We ran r²SCAN on the (110) surface of YPd2In (Fm-3m) and found that its surface energy is 1.10 J/m2.

When LuBiO4 (Cmmm) is calculated with r2SCAN+rVV10, the formation energy is -2.22 eV/atom.

We ran our DFT code (PBEsol) on Cu: the Cu(100) surface with 1 O and 1 H added, structure 9e89f5 and found that its energy from the start is -0.48 eV.

We ran r²SCAN on SmScO3 (samarium scandate) (No. 167) and found that its volume is 12.7 Å³/atom. As measured, SmScO3 (Pnma) has a volume of 12.70 Å³/atom (diffraction).

We ran r²SCAN on Ge3IrNd (No. 107) and found that its density is 9.40 g/cm³, its energy above competing phases is -13 meV/atom and its states at Fermi level is 0.26 per eV per atom.

When the BaGaLa(001) surface (No. 59) is calculated with r2SCAN+rVV10, the surface energy is 0.35 J/m2.

We ran PBE surface energies in the Wulff construction on TiN (B1) with the N-richness parameter set to 0.5 and found that its share of {100} facets is 100 %.

We ran r²SCAN on Ba2H3Br (P-3m1) and found that its density is 4.53 g/cm³, its energy above competing phases is -2 meV/atom and its cohesive energy is 3.23 eV/atom.

When ReRu3Si2 (No. 123) is calculated with r²SCAN, the net magnetic moment is 0.00 μB/atom.

When YbCo2Ge2 (I4/mmm) is calculated with r²SCAN, the density is 9.35 g/cm³, the energy above competing phases is -61 meV/atom, the cohesive energy is 4.32 eV/atom and the states at Fermi level is 0.60 per eV per atom.

We ran GW (G0W0 from r2SCAN) on Ac4As4O13 (No. 1) (start: r²SCAN) and found that its calculated band gap is 6.01 eV.

When BrI7K4Rb4 (No. 215) is calculated with r2SCAN+rVV10, the volume is 39.1 Å³/atom.

When tetragonal Ruddlesden-Popper Hf2O7Sr3 is calculated with r²SCAN, the density is 6.89 g/cm³, the energy above competing phases is 27 meV/atom and the cohesive energy is 6.68 eV/atom.

We ran HSE06 on SSnSr3 (No. 62) and found that its calculated least direct gap is 1.16 eV.

We ran VASP (HSE06, coarse mesh) on Ga3InSb4 (ε = +1.2%) and found that its radiative coefficient B is 0.551 10⁻¹⁰ cm³/s, its log10 of the direct hole Auger coefficient Cp is -26.02 cm⁶/s and its height of the lowest X or L valley is 0.394 eV.

When O_i in Cs5GdO4 (No. 8) is calculated with r²SCAN, the binding energy of one added O atom is 0.93 eV, the volume that one added O atom takes up is 7.1 Å³ and the change of the cell's net moment with one O atom added is 0.00 μB.

We ran PBE on the (20-21) surface of La (P6/mmm) and found that its surface energy is 0.76 J/m2.

When Ca on H-terminated 3-atomic-layer MgS on Si(110) is calculated with our DFT code (LDA), the electron barrier is 0.612 eV, the log10 of the density of mid-gap states is 12.86 per eV and cm² and the work of separation is 1.51 J/m².

When BaCaSi (Pnma) is calculated with PBE, the formation energy is -0.43 eV/atom.

When Nb5Sb4 (No. 87) is calculated with r²SCAN, the volume is 21.5 Å³/atom. When it is measured, the volume is 21.02 Å³/atom (diffraction).

When the DyLaSi(102) surface (No. 62) is calculated with r²SCAN, the work function is 2.78 eV.

When BaSb2O6 (barium antimonate) (No. 162) is calculated with r²SCAN, the density is 5.56 g/cm³, the energy above competing phases is -155 meV/atom and the cohesive energy is 4.76 eV/atom.

When B6CeCs2O12 (No. 148) is calculated with r2SCAN+rVV10, the volume is 13.9 Å³/atom.

We ran HSE06 on AsCa4Cl5 (No. 12) and found that its calculated least direct gap is 2.59 eV.